First-principles data

Ca7Mg16GeF48 (C2) by r²SCAN0 -> computed bandgap 7.69 eV
SmFeC2 (Amm2) by r²SCAN -> bulk modulus B0 148 GPa
Ca2Re2O7 (Cmc21) by r²SCAN -> E_form -2.33 eV/atom
Lu1 O9 Sb3 (P21/m) by HSE06 -> computed bandgap 3.33 eV
Ge1 La4 N3 (P21/m), (103) face by r²SCAN (remark: on (103), N next to La, H to Ge and La) -> activation barrier Ea for NH3(ads) dissociation calculated with the r2SCAN functional 0.54 eV, r²SCAN transition state energy for dissociative chemisorption of NH3 -0.41 eV, r2SCAN dissociative adsorption energy of NH3 (adjacent fragments) -1.54 eV
cadmium telluride CdTe2 (Pa-3) by r²SCAN+rVV10 -> E_form -0.31 eV/atom
lanthanum trifluoride (Pnma), (201) face by r²SCAN -> γ_surf 0.72 J m-2
Li1 Mo2 Na3 Se8 W4 (P-1) by r²SCANh -> computed bandgap 1.74 eV
Li47 N1 O23 Tc1 (Pm) by r²SCAN -> largest atom-resolved magnetic moment 2.38 Bohr magnetons, lowest energy among non-FM spin configurations, referenced to FM -7 meV per magnetic atom
MgWO4 (P-43m) by HSE06 -> volume per atom 13.5 Å³ per atom [expt.: MgWO4 (P2/c): volume 10.98 Å³/atom (diffraction)]
Tl5Ir3O14 (R-3m), (21-31) surface by r²SCAN -> γ_surf 1.15 J m-2
rubidium magnesium oxide Rb6Mg2O5 (P42/mnm) by HSE06 -> computed smallest valence-to-conduction band separation at the same k-point 2.83 eV, computed band gap including spin-orbit coupling 2.83 eV, crystallographic density Dx 3.53 g/cc, signed distance to the hull of all other phases (positive above) 36 meV atom⁻¹
RbNb3Mo2O14 (R-3m) by r²SCAN -> clamped-ion permittivity ε∞ computed with the r2SCAN functional 3.95
barium copper phosphide BaCuP (P63/mmc) by r²SCAN -> magnetic moment 0.00 μB per atom
Ca-Sm-Pt compound Ca2Sm3Pt3 (P63/mcm) by r²SCAN -> bulk modulus B0 68 GPa
Tl2AlCl9 (C2221) by r²SCAN -> bulk modulus B0 6 GPa